## YCoRu₂C [No. 123]
r2SCAN results
mean atomic volume: 13.6 A^3/atom

## NaGaGeTe₃ [No. 63]
r2SCAN+rVV10 results
mean atomic volume: 28.8 A^3/atom

## Zr4TiAl3 [Pmma]
r2SCAN results
mean atomic volume: 19.7 A^3/atom

## Ba₂BiSbO₆ [No. 201]
r2SCAN results
mean atomic volume: 15.8 A^3/atom
measured: Ba2BiSbO6 (R-3): volume = 15.66 Å³/atom (diffraction)

## Hf₂ON₂ [No. 9]
r2SCAN results
mean atomic volume: 12.6 A^3/atom

## Tl₃Ni₂PaO₆ [No. 12]
r2SCAN+U results
mean atomic volume: 14.7 A^3/atom

## Ac₂Pd₂Au [No. 65]
r2SCAN results
mean atomic volume: 26.0 A^3/atom

## CuScSnS₃ [No. 62]
r2SCAN results
mean atomic volume: 19.7 A^3/atom

## FeAgZn₂ [No. 123]
r2SCAN results
mean atomic volume: 14.1 A^3/atom

## K₂AcNpS₄ [No. 10]
r2SCAN+rVV10 results
mean atomic volume: 28.9 A^3/atom

## ScTiC₂ [No. 194]
r2SCAN results
mean atomic volume: 11.4 A^3/atom

## Ca₂Au₂Ga₃ [No. 12]
r2SCAN results
mean atomic volume: 20.5 A^3/atom

## Sr2Pt2In3Sn [Cm]
r2SCAN results
mean atomic volume: 24.6 A^3/atom

## Ti₄NiSi₄ [No. 62]
r2SCAN results
mean atomic volume: 14.0 A^3/atom

## SrTcO₄I [No. 12]
r2SCAN+rVV10 results
mean atomic volume: 23.2 A^3/atom

## Ho₅Ir₂O₁₂ [No. 12]
r2SCAN results
mean atomic volume: 13.0 A^3/atom